CaAg3Zn2 [P6/mmm]
functional: PET-OMat-S (machine-learned potential)
remark: without LO-TO splitting
ω<sub>max</sub>(Γ): 197 cm^-1

AuAgCl<sub>6</sub> [R-3, no. 148], (0001) biaxial strain, ε = -1.5%
functional: DFT (LDA)
remark: without LO-TO splitting
ω<sub>max</sub>(Γ): 308 cm^-1

La<sub>2</sub>ZnNiSb<sub>2</sub> [P-6m2, no. 187]
functional: DFT-PBEsol
remark: without LO-TO splitting
ω<sub>max</sub>(Γ): 236 cm^-1

NiCu4 [I4/m]
functional: DFT-r2SCAN
remark: without LO-TO splitting
ω<sub>max</sub>(Γ): 246 cm^-1

hexagonal InFeO<sub>3</sub> [P6<sub>3</sub>/mmc, no. 194], at a pressure of 12 GPa
functional: DFT-PBEsol
remark: not the ground state; doubtful; without LO-TO splitting
ω<sub>max</sub>(Γ): 737 cm^-1

CaPtAs<sub>2</sub>O<sub>8</sub> [C2/m, no. 12]
functional: DFT-r2SCAN
remark: without LO-TO splitting
ω<sub>max</sub>(Γ): 941 cm^-1

TaNbPd<sub>4</sub> [Pmmm, no. 47]
functional: PET-OMAD-S (machine-learned potential)
remark: without LO-TO splitting
ω<sub>max</sub>(Γ): 210 cm^-1

Ta<sub>2</sub>TiSi<sub>3</sub>C<sub>6</sub> [P3m1, no. 156]
functional: DFT-r2SCAN
remark: without LO-TO splitting
ω<sub>max</sub>(Γ): 786 cm^-1

2H-molybdenum ditelluride, +1% uniaxial strain parallel to [11-20]
functional: rev-vdW-DF2
remark: without LO-TO splitting
ω<sub>max</sub>(Γ): 283 cm^-1
lab value: unstrained MoTe2 (P63/mmc): highest zone-centre phonon = 290 cm⁻¹ (micro-Raman)

Si<sub>5</sub>C [P3m1, no. 156], at a pressure of 2 GPa
functional: DFT-r2SCAN
remark: without LO-TO splitting
ω<sub>max</sub>(Γ): 745 cm^-1

Mo2CuC [P63/mmc]
functional: DFT-PBEsol
remark: without LO-TO splitting
ω<sub>max</sub>(Γ): 667 cm^-1

CdGaSbTe [R3m, no. 160]
functional: DFT (LDA)
remark: without LO-TO splitting
ω<sub>max</sub>(Γ): 211 cm^-1

Ra<sub>2</sub>ZnSO<sub>6</sub> [Fm-3m, no. 225]
functional: DFT (LDA)
remark: without LO-TO splitting
ω<sub>max</sub>(Γ): 621 cm^-1

BaAl<sub>2</sub>S<sub>2</sub>Se<sub>2</sub> [Cccm, no. 66]
functional: DFT-r2SCAN
remark: without LO-TO splitting
ω<sub>max</sub>(Γ): 483 cm^-1

MgZrRh [P4/nmm, no. 129]
functional: PET-OMat-S (machine-learned potential)
remark: without LO-TO splitting
ω<sub>max</sub>(Γ): 293 cm^-1

CaHgBr2 [R-3m], keeping the CaHgI2 lattice
functional: DFT-PBEsol
remark: without LO-TO splitting
ω<sub>max</sub>(Γ): 203 cm^-1